Crystal	Symmetry	Case	Method	Remark	Static dielectric constant	lab value
zinc-blende ZnS	F-43m	-1.2% biaxial strain in the (001) plane	PBE	-	9	unstrained ZnS (β, F-43m): static permittivity 8.3
Hf2N2O	I4/mmm	-	PBEsol	-	12	-
NaCl-type CsF	-	-	LDA	-	9	static permittivity 8.08 (NaCl structure, 300 K)
beta-Zr2N2S	-	[1-100] axis strained uniaxially by +3%	r2SCAN	-	22	-
lithium niobite (NbLiO2)	-	(11-20) plane strained biaxially by -1%	PBEsol	-	14	-
CdY2S4 thiospinel	-	at 1 GPa	PBEsol	doubtful	14	-
NaH	Fm-3m	-	PBE+D3	-	9	-
TaScO4	Pc	at 12 GPa	PBEsol	-	20	-
ScGaAl2N4	P3m1	-	PBE	-	11	-
KNaH2S2	Pm	-1% biaxial strain in the (001) plane	r2SCAN	-	11	-
ZrCl4	P2/c	[100] axis strained uniaxially by -2.4%	PBE+D3(BJ)	-	6	-
PdBr2	C2/c	+1.2% shear, axes [001] and [010]	PBE+D3(BJ)	doubtful	7	-
NaCu3O2	R-3m	at 5 GPa	PBEsol	-	9	-
GaAlIn2P3As	Pmm2	at 1 GPa	r2SCAN	-	12	-
ZnMgO2	P3m1	(0001) plane strained biaxially by +1%	PBEsol	-	8	-
LaKNBr	R3m	+1.6% biaxial strain in (11-20), no Poisson relaxation	PBEsol	-	14	-
ZnCd2MgS4	Pm	-	r²SCAN+D4	-	8	-
SnSiC2	P-4m2	-	PBE	-	12	-
Al5P4As	I-4	-	PBEsol	-	11	-
sulvanite NbCu3Se4	-	-	PBE+D3(BJ)-ATM	-	8	-
GeO2	P6222	on the lattice of TiO2	PBEsol	-	7	unstrained GeO2 (P42/mnm): static permittivity 14.5 (single crystal, in the basal plane, infrared reflectance)
AlGaIn2O6	P-6m2	+3.6% biaxial strain in (0001), no Poisson relaxation	PBEsol	-	14	-
ZnSiN2	R3m	-	LDA	doubtful	10	-
γ-AlH3	-	[100] axis strained uniaxially by -1%	PBEsol	-	10	-
AlSc2N3	Immm	-	PBE	-	163	-
AlGaNa2O4	C2/m	-	PBEsol	-	10	-
zinc-blende AlAs	F-43m	at 2 GPa	PBEsol	-	11	AlAs (zincblende, F-43m) at ambient pressure: static permittivity 10.1 (300 K)
K3ClI2	P-3m1	(11-20) plane strained biaxially by +1.2%	r2SCAN	-	5	-
PtTiSi	F-43m	(001) plane strained biaxially by -1.6%	PBE	-	23	-
rock-salt NaBr	-	(111) plane strained biaxially by -1.5%	PBE	-	7	unstrained NaBr (Fm-3m): static permittivity 5.99 (bulk)
zinc-blende BeS	F-43m	-3% uniaxial strain along [001], other dimensions held	r2SCAN	-	7	-
CLYC (YLiCs2Cl6)	-	-	PBEsol	-	10	-